Volume: calculated and measured

C8H4Br6 (C2/c): lab: 17.36 Å³/atom (103 K, diffraction) | calculated: r2SCAN+rVV10 17.01 Å³/atom
α-(O2)AuF6: lab: 13.27 Å³/atom (diffraction); 13.06 Å³/atom (diffraction) | calculated: r2SCAN+D3(BJ) 12.52 Å³/atom; r2SCAN+D3(BJ)-ATM 13.15 Å³/atom; rVV10 13.22 Å³/atom; vdW-DF-C09 12.52 Å³/atom; r2SCAN+rVV10 12.58 Å³/atom; rev-vdW-DF2 12.97 Å³/atom; HSE06+D3(BJ) 13.88 Å³/atom; optB88-vdW 12.54 Å³/atom
1T-Gd2CCl2 (P-3m1): lab: 23.20 Å³/atom (diffraction) | calculated: SevenNet-l3i5+D3(BJ) (machine-learned potential) 22.14 Å³/atom; HSE06+D3(BJ) 21.69 Å³/atom; rVV10 22.75 Å³/atom; r2SCAN+rVV10 22.45 Å³/atom; r2SCAN+D3(BJ) 22.33 Å³/atom; LDA+U 21.4 Å³/atom; PET-OMat-S+D3(BJ) (machine-learned potential) 21.99 Å³/atom
cubic BaTiO3 (Pm-3m): lab: 12.89 Å³/atom (diffraction); 13.14 Å³/atom (298 K, diffraction) | calculated: MACE-MPA-0 (a learned potential that was trained on PBE), at its own relaxed structure and not DFT's 13.1 Å³/atom; DFT (LDA) 12.29 Å³/atom; hybrid DFT (HSE06) 12.58 Å³/atom; BLYP 13.52 Å³/atom; CHGNet 0.3.0 (machine-learned potential) 13.15 Å³/atom; PET-MAD (a learned potential that was trained on r2SCAN), at its own relaxed structure and not DFT's 12.74 Å³/atom; DFT (r2SCAN) 12.77 Å³/atom; rVV10 13.13 Å³/atom
LaYbSe3 (Cmcm): lab: 26.41 Å³/atom (diffraction) | calculated: r2SCAN+rVV10 26.75 Å³/atom; SOGGA 25.54 Å³/atom
Pb4SiO4Br4 (P21/c): lab: 23.57 Å³/atom (diffraction) | calculated: r2SCAN+rVV10 23.32 Å³/atom; DFT (r2SCAN) 24.12 Å³/atom
K3BiTe3 (P213): lab: 39.82 Å³/atom (diffraction) | calculated: HSE06+D3 35.7 Å³/atom; r2SCAN+rVV10 38.73 Å³/atom; DFT (r2SCAN) 40.59 Å³/atom
C4H6CoN14 (P-1): lab: 10.45 Å³/atom (293 K, diffraction) | calculated: r2SCAN+rVV10 9.91 Å³/atom
Ho3Si3O10F (P21/c): lab: 12.30 Å³/atom (diffraction) | calculated: DFT (r2SCAN) 12.19 Å³/atom
C5H9N2O4P (P21): lab: 9.61 Å³/atom (120 K, diffraction) | calculated: r2SCAN+rVV10 9.28 Å³/atom
CeCr2B6 (Immm): lab: 9.40 Å³/atom (diffraction) | calculated: DFT (r2SCAN) 9.2 Å³/atom; DFT-PBE 9.27 Å³/atom
jarosite-type NaV3(SO4)2(OH)6: lab: 9.85 Å³/atom (16 K, diffraction); 9.90 Å³/atom (217 K, diffraction) | calculated: r2SCAN+U 9.92 Å³/atom